Computed values

MgZrRh in Pnma, No. 62, Cu replacing Rh, 1 out of 8 by DFT (r2SCAN) → near-Fermi-level density of states (DOS, window half-width ≈ 0.4 eV) 0.585 states/eV per atom
TaWMo₄Al₂ in R3̄m, No. 166, neutral Al-on-Mo antisite (8-fold site), 32-atom cell, chemical potentials of the pure elements by DFT-PBEsol (remark: doubtful) → formation enthalpy -0.5 eV
Hf2NbTe6 in C2/m, sheet, 1 layer by HISS → near-Fermi-level density of states (DOS, window half-width ≈ 0.2 eV) 0.354 states/eV per atom
CrRh₃ in Pm3̄m, No. 221, (311)-oriented surface, d_slab = 4.5 Å by PET-OMat-S (machine-learned potential) → surface formation energy 2.4 J/m2
Rb₂NiBr₅ in I4mm, No. 107, (100)-oriented surface, d_slab = 11.1 Å by DFT (r2SCAN) → largest on-site spin moment 0.966 μ_B
Zr₂MnCu in P4/mmm, No. 123, (110)-oriented surface, d_slab = 6.8 Å by DFT-PBEsol → vacuum work function 4.1 eV
ilmenite-type ZnSnO3 in R-3, (0001) surface, 4.7 Å film by HSE06@PBE → theoretical minimum direct band gap 4.204 eV [observed: bulk ZnSnO3 (R-3): optical gap = 3.7 eV (at an unstated temperature, by optical absorption)]
Mg₂YCu₂Ge₂ in R3̄m, No. 166, (112̄0)-oriented surface, d_slab = 6.3 Å by DFT-PBEsol (remark: doubtful: the cells may differ in a second way, such as a distortion that only some of them made, so their differences needn't come from the stated change) → vacuum work function 4.2 eV